DFT results

MgFe6Ge4, (0001) film, about 13 Å thick (on the ordered crystal's own axes), with Pb for the outermost Ge / PBEsol+DMFT / largest lasting moment of a d shell in the paramagnet 1.612 μB / largest instantaneous moment of a d shell 2.244 μB / mass enhancement of the quasiparticles 3.324
Ca2RhAl3 (R-3m) / HSE12s+SOC / density of states within about 0.4 eV of the Fermi level 0.408 states/eV per atom
CsBaIrH6 (F-43m), (110) surface, 5.8 Å film / HSE06 / calculated smallest direct gap 3.747 eV
InGa6AlSb8 (P1), neutral missing Sb atom (site 3 of 8), 32-atom supercell, elemental reference states / PET-MAD-S 1.6+D3(BJ) (machine-learned potential) / formation energy 3.07 eV
VPt2S4Te2 (P-1) / HSE06+D3(BJ) / density of states within about 0.4 eV of the Fermi level 0.212 states/eV per atom / spin polarisation near the Fermi level 21.31 % / largest spin moment on one atom 1.810 μB
Rb3K2CuAsP (R3m) / optB88-vdW / electron effective mass 0.20 m_e
CaHgO2 (P63/mmc), (11-20) surface, 5.3 Å film / PBEsol / calculated smallest direct gap 2.173 eV
SrRuO3 (I4/mcm) / r2SCAN / density of states within about 0.4 eV of the Fermi level 0.284 states/eV per atom / spin polarisation near the Fermi level -78.21 % / largest spin moment on one atom 1.249 μB [experiment: SrRuO3 (Pnma): ordered moment 1.4 μB (for Ru, neutron powder diffraction)]
LaPdGaAl (R3m), Tl substituting for Ga, 1 in 8 / PET-OMAD-S (machine-learned potential) / substitution energy 0.72 eV
W2MoVO8, (010) film, ~10 Å thick, indexed on the ordered crystal's axes / r2SCAN (remark: doubtful) / magnetic moment 0.02 μB/atom
CdHg2S2Se (C2), neutral interstitial Cd, 24-atom simulation cell / HSE06+D3(BJ) / calculated widest gap near the Fermi level 0.450 eV / calculated gap between filled and empty levels 0.450 eV
Te (Pm-3m), (110) surface, film thickness 8.9 Å / LDA / surface energy 0.44 J/m2
Ag2Zn4AlGaO8 (Amm2) / LAK (remark: doubtful: it includes the strain energy of another functional's geometry) / energy of mixing from AgZn2AlO4 and AgZn2GaO4 in the I-42m structure 1.520 meV/atom
LaRuGe (P4/nmm), (100) surface, film thickness 17.2 Å / PET-OMat-S (machine-learned potential) / surface energy 1.05 J/m2
Ir3S2 (R32) / r2SCAN / volume 16.0 Å³/atom
Sr3Ag3Zn8 (C2/m), Al substitutional on Zn (5-fold site), sublattice concentration 1/16 / HSE06 / substitution energy -0.07 eV
Y2Ru3Ni (R-3m) / MACE-MPA-0 (machine-learned potential) / volume 17.5 Å³/atom
K3Na3AsP2H3 (R3) / PBEsol / volume 22.9 Å³/atom
ZnPbF6 (R-3), (10-10) surface, film thickness 7.6 Å / HSE06 / calculated band gap 2.65 eV
ScNbGe, (001) film, ~7 Å thick, indexed on the ordered crystal's axes / HSE06 / calculated band gap 0.00 eV
Mg3Y3CuZnAl (P-6), Sc substitutional on Y, sublattice concentration 1/9 / PET-MAD-S 1.6 (machine-learned potential) / substitution energy 0.30 eV
FePt2Ni (I-4m2) / PBEsol+DMFT / calculated band gap 0.00 eV
LaZnSi (P-6m2), (11-20) surface, film thickness 16.7 Å / r2SCAN / surface energy 1.36 J/m2
Nb3Te4 (P6_3/m), Na substitutional on Nb, sublattice concentration 1/18 / PBEsol / substitution energy 0.83 eV
PbZnSe2 (P6_3mc) / rev-vdW-DF2 / volume 27.4 Å³/atom
VOF (P41212), (001) surface, 9.1 Å film / PBEsol / surface energy 1.28 J/m2
Cd2Zn2Se3Te (R3m), Cu substituting for Cd (site 1 of 2), 1 in 8 / r2SCAN (remark: doubtful: the moment doesn't fit the electron count, so bands are partly filled on this k-mesh) / net spin moment of the cell 0.556 μB / largest spin moment on one atom 0.229 μB
VSn3S4Se4 (P2/m), Te substituting for S (next to 3 Sn), 1 in 8 / HSE06+D3(BJ) / net spin moment of the cell 2.017 μB / largest spin moment on one atom 1.541 μB
CoPtCuAl5 (P4mm), (110) surface, film thickness 8.0 Å / r2SCAN / surface energy 1.45 J/m2
Sr2NiO3Cl, (100) film, roughly 8 Å in thickness, outermost Ni sites occupied by V / PBEsol / largest spin moment on one atom 1.419 μB
SrTiSn3 (P6_3/mmc), (11-20) surface, film thickness 3.5 Å / vdW-DF-cx (remark: doubtful: it includes the strain energy of another functional's geometry) / surface energy 1.26 J/m2
Sr2InSn (Fm-3m) / HSE12s / density of states within about 0.4 eV of the Fermi level 0.536 states/eV per atom